{"formula": "3R-WS2", "case": "isolated sheet, 3 layers", "xc": "DFT-LDA", "remark": "doubtful", "E_vac − E_VBM [eV]": 5.25, "lab value": "WS2 (R3m): ionisation energy 5.74 eV (film, 1 layer)"}
{"formula": "NaKTe", "sg": "Pnma, no. 62", "case": "(001) slab, 18.5 Å film", "xc": "DFT-LDA", "E_vac − E_VBM [eV]": 3.77}